Calculated properties

PBEsol+DMFT predicts that Zr3Co2Cu3 (P-62m) has a largest lasting moment of a d shell in the paramagnet of 0.150 μB, a largest instantaneous moment of a d shell of 1.409 μB and a mass enhancement of the quasiparticles of 1.120.
OFR2 gives MnAl (manganese aluminum) (P4/mmm, No. 123) (+1.5% axial strain in the [110] direction) (remark: doubtful: the cell isn't fully relaxed) a density of states within about 0.2 eV of the Fermi level of 0.495 states/eV per atom, a mean Fermi velocity of 4.871 10⁵ m/s, a spin polarisation near the Fermi level of -37.93 %, a largest spin moment on one atom of 2.456 μB, an energy relative to the unstrained cell of -3.093 meV/atom and a uniaxial stress, positive in tension of 2.119 GPa. In the lab, unstrained MnAl (τ, P4/mmm) shows an ordered moment of 1.94 μB (for Mn).
DFT-HSE06 gives Mg2RuCu (P4/mmm, No. 123) (+1% equibiaxial strain in (110)) a volume of 15 Å³/atom.
SevenNet-l3i5 (machine-learned potential) predicts that Ca2Ti2O5 (P4/mmm, No. 123) has a shear modulus (Hill average) of 61.90 GPa, a Young's modulus (Hill average) of 160.1 GPa, an elastic constant C11 of 289.6 GPa, an elastic constant C12 of 162.7 GPa, an elastic constant C13 of 53.87 GPa and an elastic constant C33 of 153.5 GPa.
DFT-r2SCAN gives PtCo2CuRuAl5 (Cm) a volume of 14 Å³/atom.
optB88-vdW gives C14H20MnN2O10 (P-1) a largest spin moment on one atom of 4.576 μB.
HSE06+D3(BJ) gives C10H4N4S4 (P21/c, No. 14) a calculated smallest direct gap of 2.248 eV. In the lab, it shows an optical gap of 2.61 eV (powder, diffuse reflectance).
DFT (LDA) gives Pt2Cu4Al9 (P-3m1, No. 164) (lattice parameters set to Ni2Cu4Al9 values) a density of states within about 0.4 eV of the Fermi level of 0.234 states/eV per atom.
DFT-r2SCAN predicts that TiMo3Si8 (Pm, No. 6) has a calculated band gap of 0.0 eV.
r²SCAN+rVV10 gives C8H8OSe2 (P-1, No. 2) (P = 1 GPa) a volume of 10 Å³/atom.
DFT-HSE06 predicts that Nb2TiSiC4 (P3m1) has a density of states within about 0.2 eV of the Fermi level of 0.345 states/eV per atom.
WC predicts that MnMoPtNi (Pmmm, No. 47) (lattice parameters set to VMoPtNi values) (remark: doubtful) has a calculated band gap of 0.0 eV.
GW (G0W0@r²SCAN) gives Sr2NiPdS4 (C2/m, No. 12) a calculated band gap of 0.7 eV.
MACE-MPA-0 (machine-learned potential) gives TiMoNbO6 (P-31c, No. 163) (remark: not the ground state; without LO-TO splitting) a top optical phonon of 690 cm-1.
MACE-MPA-0 (machine-learned potential) predicts that LaAgN (P4/nmm, No. 129) (remark: doubtful: it relaxed to a cell whose proportions differ from the given one's by over 8%) has a lowest optical phonon at the zone centre (negative if imaginary) of 23.76 cm⁻¹.
TM predicts that CoAg6Al (P4/mmm) (+0.75% biaxial strain in the (001) plane) has a net moment of 0.0 μB/atom.